Calculated properties

HSEsol run on rock-salt HfC (Fm-3m) finished: formation energy = -1.07 eV per atom; vs lab value: formation enthalpy -227 kJ/mol (298 K, combustion calorimetry)
PBE run on zinc-blende CdS (F-43m) finished: formation energy = -0.66 eV per atom; vs lab value: formation enthalpy -147.6 kJ/mol (powder, 298 K, oxide melt drop solution calorimetry)
optB88-vdW run on SmBiW2O9 (Pnma) finished: formation energy = -2.55 eV per atom
PBE run on tetragonal thallium monoselenide (I4/mcm) finished: formation energy = -0.27 eV per atom; vs lab value: formation enthalpy -14.57 kcal/mol (298 K)
vdW-DF3-opt2 run on nickel sulfate (Cmcm) finished: formation energy = -1.22 eV per atom; vs lab value: formation enthalpy -216 kcal/mol (298 K)
r2SCAN+D4 run on double perovskite lanthanum magnesium titanate finished: formation energy = -3.63 eV per atom
B3LYP run on witherite (BaCO3) (Pnma) finished: formation energy = -2.44 eV per atom; vs lab value: formation enthalpy -1213 kJ/mol (298 K)
LAK run on CsCl-type cesium bromide (Pm-3m) finished: formation energy = -2.03 eV per atom; vs lab value: formation enthalpy -395 kJ/mol (298 K)